formula, space group, system, method, remark, result, experimental value
Sr3PdMnO6, R-3c, -, PBE+U, -, largest atomic spin magnetic moment 4.580 μB, -
quartz (SiO2), P3221, -, PBE, -, Hill-averaged shear modulus G_H 44.06 GPa; polycrystalline Young's modulus (Hill) 94.54 GPa; elastic constant C11 83.53 GPa; elastic constant C12 6.19 GPa; elastic constant C13 13.82 GPa, "shear modulus = 44.1 GPa (single crystal, Hill average of measured single-crystal constants), Young's modulus = 76 GPa (quartz, single crystal, whisker, tensile along whisker axis), C11 = 86.74 GPa (alpha quartz, single crystal), C12 = 6.7 GPa (α-quartz, single crystal, approximately constant field), C13 = 11.91 GPa (quartz, single crystal, constant electric field)"
HfO2, P42/nmc, -2.4% biaxial strain in the (100) plane, PBEsol, -, lattice parameter c 5.008 angstrom; ρ 11.12 g/cm3; mean distance to the closest neighbouring atom 2.058 angstrom; shortest O nearest-neighbour distance 2.045 angstrom; maximum distance from O to its first-shell neighbors 2.085 angstrom; strain along the (100) plane normal 1.956 %, "unstrained HfO2 (tetragonal, P42/nmc): density = 10.01 g/cm³ (high-temperature phase)"
Mg3B5C, Amm2, +2.4% biaxial strain in the (010) plane, vdW-DF-cx, -, DOS within ~0.2 eV of E_F 0.161 states/eV per atom, -
ordered Sn0.5Ge0.5Pb3, P-42m, -, r2SCAN, without LO-TO splitting, highest-frequency Γ mode without LO–TO splitting 165 cm^-1, -
Sc2InGa3N6, Amm2, -, PBE, -, direction-averaged hole mass m_h (harmonic mean) 0.686 mₑ, -
SiMoN2H4, Amm2, -, rev-vdW-DF2, -, direction-averaged hole mass m_h (harmonic mean) 0.995 mₑ, -
Au2Cu3NiSn2, Pm, -, MACE-MPA-0 (machine-learned potential), -, Hill-averaged shear modulus G_H 23.89 GPa; polycrystalline Young's modulus (Hill) 66.76 GPa, -
BaTi2HfO6, R32, -, MACE-MPA-0 (machine-learned potential), -, min. optical phonon freq. at Γ (imag. as negative) -202.6 cm^-1, -
Mg2SiO4, Pbam, at 7.5 GPa, r2SCAN, -, relative enthalpy ΔH vs. the Pnma polymorph 100.0 meV per atom, -
rocksalt YN, Fm-3m, -, GW (G₀W₀@PBE), -, theoretical lowest direct band-gap energy E_dir 1.131 eV, "smallest direct gap = 1.45 eV (powder, optical absorption edge)"
TiGe, P63mc, on the lattice of SnGe, PET-MAD-S 1.6 (machine-learned potential), -, elastic constant C11 29.10 GPa; elastic constant C12 26.32 GPa; elastic constant C13 33.24 GPa; elastic constant C33 28.26 GPa; elastic constant C44 6.30 GPa, -
Mn3Fe3Zr2N2, P-4m2, -, MACE-MPA-0 (machine-learned potential), without LO-TO splitting, highest-frequency Γ mode without LO–TO splitting 428 cm^-1, -
ordered Sn0.25Ge0.75S, C2/m, -, PBEsol, -, theoretical band gap 0.00 eV, "Sn0.25Ge0.75S (Pnma): band gap = 1.4 eV (nanostructure, diffuse reflectance)"
monoclinic NaOH, -, +2.25% biaxial strain in the (010) plane, PBEsol, -, theoretical lowest direct band-gap energy E_dir 2.801 eV, -
Pt6GeSi2, P31m, at 8 GPa, PBE, -, DOS within ~0.2 eV of E_F 0.176 states/eV per atom, -
cristobalite-like GeSe2, I-42d, -1.6% uniaxial strain along [100], HSE06, -, theoretical band gap 2.10 eV, unstrained GeSe2 (amorphous): optical gap = 2.2 eV (optical absorption)
CsCl-type SiRu, -, +0.8% biaxial strain in the (001) plane, PET-OMat-S (machine-learned potential), -, volume 12.8 Å3/atom, -
SnPtS4, -, "two-dimensional (2D) nanosheet, +3% uniaxial strain along a shortest lattice vector", PBEsol, -, direction-averaged hole mass m_h (harmonic mean) 0.497 mₑ; energy difference ΔE with respect to the unstrained lattice 8.212 meV per atom; 2D uniaxial stress σ (positive in tension) 2.411 N/m, -
GaZn, P-6m2, on the lattice of CdZn, PBEsol, -, min. optical phonon freq. at Γ (imag. as negative) 36.50 cm^-1, -
ordered Hf0.5Zr0.5S2, -, two-dimensional (2D) nanosheet, PBEsol, -, lattice parameter along the a axis 3.614 angstrom; b-axis lattice constant 6.260 angstrom; mean distance to the closest neighbouring atom 2.532 angstrom; thickness between the outermost atoms 2.896 angstrom, -
HfSiGeO6, P2, -, TPSS, -, theoretical band gap 4.95 eV, -
pyrochlore In2Ge2O7, -, -, PBE0@PBE, -, theoretical band gap 3.77 eV, In2Ge2O7 (C2/m): band gap = 4.43 eV
WMoP3N, Cm, -, PET-MAD-S 1.6 (machine-learned potential), -, volume 13.5 Å3/atom, -